According to PET-MAD-S 1.6 (machine-learned potential), rhombohedral In4Al4P4Sb3As [R3m] (-1% isotropic strain within the (0001) plane) (remark: without LO-TO splitting) has a top optical phonon of 418 cm⁻¹.
According to SevenNet-0 (machine-learned potential), trigonal InPO4 [P3121] (remark: without LO-TO splitting) has a top optical phonon of 1071 cm⁻¹.
According to PBE, cubic PbTiO3 [Pm-3m] (P = 7.5 GPa) (remark: without LO-TO splitting) has a top optical phonon of 502 cm⁻¹. When PbTiO3 (tetragonal perovskite, P4mm) at ambient pressure is measured, the highest zone-centre phonon is 626.8 cm⁻¹ (ceramic, 300 K, unpolarised Raman).
At the GFN1-xTB (tight binding) level, wurtzite InN (+0.75% isotropic strain within the (10-10) plane) (remark: without LO-TO splitting) shows a top optical phonon of 428 cm⁻¹. Experimentally, InN (F-43m) has a highest zone-centre phonon of 457 cm⁻¹ (film, Raman scattering).